[DFT-PBEsol] Sn3Ge2Pb7 [No. 156]: atomic volume = 36.4 Å^3/atom
[DD-RSH-CAM] In2TiCl6 [No. 164]: calculated band-gap energy = 2.82 eV
[hybrid DFT (HSE06)] Ag3InGa2Se6 [No. 82]: calculated band-gap energy = 1.24 eV
[BLYP] V2Mn3Al [No. 123] (remark: doubtful): calculated band-gap energy = 0.00 eV
[BLYP] dinickel phosphide [No. 140]: density of states within about 0.2 eV of the Fermi energy = 0.597 states/eV per atom
[HLE17] PbZn5S5Se [No. 156], at the lattice parameters of HgZn5S5Se: CBM effective mass = 1.19 m_0
[HSE06+D3(BJ)] C10H6O6 [No. 15], at 4.5 GPa: atomic volume = 8.4 Å^3/atom [observed: C10H6O6 (C2/c) at ambient pressure: volume 10.47 Å³/atom (296 K, diffraction)]
[DFT-PBEsol] TiNi2Si3 [No. 160]: density of states within about 0.2 eV of the Fermi energy = 0.302 states/eV per atom
[hybrid DFT (HSE06)] ordered Cd0.5Zn0.5Te [No. 33]: ρ_calc = 5.620 g/cm3, mean nearest-neighbour (NN) spacing = 2.704 Å, a-axis length = 7.747 Å, unit cell dimension b = 8.976 Å, c-axis lattice parameter = 7.360 Å, mean Te-site bond distance (CN = 4) = 2.752 Å
[DFT (r2SCAN)] Sc2RhCu [Fm-3m]: ΔEf = -0.67 eV per atom
[DFT-PBEsol] SnCl2F [No. 139] (remark: doubtful): hole effective mass (harmonic mean over directions) = 0.491 m_0
[DFT (r2SCAN)] ordered In0.5Al0.5P0.5As0.5 [No. 156]: elastic modulus C33 = 153.0 GPa, elastic modulus C44 = 30.98 GPa, Voigt-Reuss-Hill Poisson ratio ν_VRH = 0.276, Vickers hardness predicted by an empirical model = 5.716 GPa, polycrystalline longitudinal elastic wave velocity vl = 5.360 km/s, vt (polycrystal) = 2.983 km/s
[rVV10] C4Cl3CoO4Si [No. 146]: elastic modulus C33 = 28.51 GPa, elastic modulus C44 = 4.74 GPa, Voigt-Reuss-Hill Poisson ratio ν_VRH = 0.337
[PET-OMat-S (machine-learned potential)] Ba6MgLi [No. 139]: Voigt–Reuss–Hill shear modulus = 6.23 GPa, isotropic Young's modulus in the Voigt–Reuss–Hill (VRH) scheme = 15.26 GPa, elastic modulus C11 = 16.16 GPa, elastic modulus C12 = 6.22 GPa, elastic modulus C13 = 6.54 GPa, elastic modulus C33 = 12.82 GPa
[DFT (r2SCAN)] BaLa2Fe [No. 166]: ΔEf = 0.36 eV per atom
[PET-OMat-S (machine-learned potential)] TaFeCo4 [No. 216]: lowest optical-branch frequency at the BZ center (negative for an imaginary mode) = 60.73 cm^-1
[MS2] TiMo5Ir2 [No. 115]: calculated band-gap energy = 0.00 eV
[MACE-MPA-0+D3(BJ) (machine-learned potential)] Cs3SbO4 [No. 44] (remark: without LO-TO splitting): highest Γ-point phonon frequency = 706 cm^-1
[DFT (r2SCAN)] ordered In0.6Ga0.4P0.8As0.2 [No. 119], at 6 GPa: atomic volume = 22.3 Å^3/atom
[TPSS] Ag2SiSeTe2 [No. 36]: hole effective mass (harmonic mean over directions) = 0.577 m_0
[DFT-PBEsol] MnCoGe [No. 189]: vt (polycrystal) = 2.755 km/s, Debye temperature from elastic constants = 397.1 K
[hybrid DFT (HSE06)] RbScGaF7 [Immm]: strong-absorption onset (α = 10 μm⁻¹) = 8.813 eV, spectral reflectance at 589 nm = 3.736 %, real refractive index (589 nm) = 1.479, extinction coefficient at 589 nm = 0.000, real refractive index (193 nm) = 1.588, extinction coefficient at 193 nm = 0.000
[DFT (r2SCAN)] ordered TaMo0.5W0.5SiC3 [No. 8], (001) biaxial strain, ε = +1.2%: longest Mo–neighbour distance in the first coordination sphere = 2.151 Å, strain perpendicular to the (001) plane = -1.053 %
[DFT (r2SCAN)] In6P3AsSb2 [No. 156], under uniaxial strain of +2% in the [0001] direction, other dimensions fixed: energy relative to the unstrained structure = 3.849 meV/atom, σ_uniaxial (tensile > 0) = 2.085 GPa